Computed values

compound  space group  functional  result  experimental value
half-Heusler LiZnN  -  HSE06 hybrid DFT  computed Eg 1.89 eV  band gap 1.91 eV (at an unstated temperature)
cubic Cs2NaGaH6  Fm-3m, no. 225  G0W0 from r²SCAN  computed smallest vertical QP gap minus fundamental QP gap (G₀W₀ without e–h interaction) 0.47 eV  -
cubic MgWRh6  Fm-3m, no. 225  r2SCAN meta-GGA  D_calc 12.18 g/cc; decomposition energy ΔEd (compound minus competing phases) 3 meV/atom; cohesive energy 5.56 eV per atom; density of states at the Fermi level 0.62 per eV per atom  -
InOF  Fddd  HSE06 hybrid DFT  formation energy per atom -2.10 eV per atom  -